compound  symmetry  case  experiment  method  remark  result
Al1 As2 In2 Sb1  No. 164  -  -  DFT (LDA)  -  calculated band gap 0.00 eV
C1 V2  No. 164  +2% biaxial strain in the (11-20) plane, other dimensions held  -  DFT-r2SCAN  -  mean distance to the nearest neighbour 2.028 Å; shortest distance from C to its first shell of neighbours 2.028 Å; longest distance from C to its first shell of neighbours 2.049 Å
B1 C1 Mn4  No. 127  -  -  PET-OMat-S (machine-learned potential)  -  volume 8.7 Å³/atom
MnCo4In5  P4/mmm  -  -  PET-OMat-S (machine-learned potential)  -  shear modulus (Hill average) 41.83 GPa; Young's modulus (Hill average) 110.2 GPa; elastic constant C11 135.8 GPa; elastic constant C12 80.68 GPa; elastic constant C13 87.37 GPa; elastic constant C33 119.4 GPa
Cr1 P1 Ru1  No. 62  at 2.5 GPa  -  DFT-PBEsol  -  net magnetic moment 0.00 μB/atom
AgFe2SbTe4  I-42m  -  -  DFT-HSE06  not the ground state  volume 33.5 Å³/atom
Ga1 Ge1 Mn1  No. 129  +2% biaxial strain in the (001) plane, other dimensions held  unstrained Ga1 Ge1 Mn1 (P4/nmm): saturation moment per atom 0.5533 μB (4.2 K, saturation magnetization)  SOGGA  -  net magnetic moment 0.58 μB/atom
Ca2 Fe2 N3 Na1  No. 9  -  -  PET-OMat-S (machine-learned potential)  -  shear modulus (Hill average) 20.33 GPa; Young's modulus (Hill average) 55.12 GPa; Poisson's ratio (Hill average) 0.355; longitudinal speed of sound in a polycrystal 4.983 km/s; transverse speed of sound in a polycrystal 2.359 km/s; elastic Debye temperature 323.4 K
carbon dioxide  No. 60  at 3 GPa  -  TASK  doubtful  hole mass (harmonic mean over directions) 2.749 m_e
K2VCl3F  Immm  spins alternating (001) planes  -  HSE12s  -  net magnetic moment 0.00 μB/atom
Al4 Ba1 Pb1 S8  No. 89  +3% biaxial strain in the (100) plane  -  DFT-HSE06  -  calculated band gap 4.00 eV
SiO2  P6322  -2.4% uniaxial strain along [11-20]  unstrained SiO2 (P3121): volume 12.58 Å³/atom (diffraction)  SevenNet-l3i5 (machine-learned potential)  -  volume 15.8 Å³/atom
Ca1 Zn1  No. 63  -  -  DFT-HSE06  doubtful: it includes the strain energy of another functional's geometry  formation energy -0.20 eV/atom
Hf2 O6 Pb1 Sr1  No. 44  -  -  PBE0  -  onset of strong absorption (10 per μm) 5.745 eV; reflectance at 589 nm 12.72 %; refractive index at 589 nm 2.109; extinction coefficient at 589 nm 0.000; refractive index at 193 nm 2.829; extinction coefficient at 193 nm 0.606
Cd1 S1 Sn1  No. 156  +2.4% biaxial strain in the (0001) plane  -  DFT-r2SCAN  -  volume 24.5 Å³/atom
silver dicyanamide  No. 63  -  -  DD-r2SCANH  -  calculated band gap 5.08 eV
Fe2AlB2 MAB phase  -  spins up-up-down  Fe2AlB2 (Cmmm): band gap 0 eV (metallic, no gap)  WC  -  calculated band gap 0.00 eV
Mo1 Nb1 Ta1 W1  No. 129  -  -  PET-OMat-S (machine-learned potential)  -  volume 17.0 Å³/atom
C7H5BrO2  No. 4  -  -  HSE06+D3  -  mean distance from the Br site to its first shell of neighbours 1.901 Å
ferrous pyrophosphate  No. 12  -0.5% uniaxial strain along [010]  -  MACE-MPA-0 (machine-learned potential)  doubtful: it relaxed to a cell whose proportions differ from the given one's by over 8%  energy relative to the unstrained cell 0.096 meV/atom; uniaxial stress, positive in tension -0.509 GPa
Cr2 Ir1  No. 63  +3% biaxial strain in the (001) plane  -  DFT-PBEsol  doubtful: the average over energy may be far from the value at the Fermi level itself, and can even change the other way  density of states within about 0.2 eV of the Fermi level 1.180 states/eV per atom
MnFeHfSn2  I-4m2  -  -  DFT-HSE06  -  net magnetic moment 1.25 μB/atom
Au7 Ni2  No. 162  -  -  EAM (force field)  -  bulk modulus 166 GPa
V6Ru7  R-3m  +0.75% uniaxial strain along [0001]  -  DFT-r2SCAN  -  lattice constant a 4.750 Å; lattice constant c 26.84 Å; density 9.626 g/cm³; mean distance to the nearest neighbour 2.490 Å; shortest distance from Ru to its first shell of neighbours 2.383 Å; longest distance from Ru to its first shell of neighbours 2.993 Å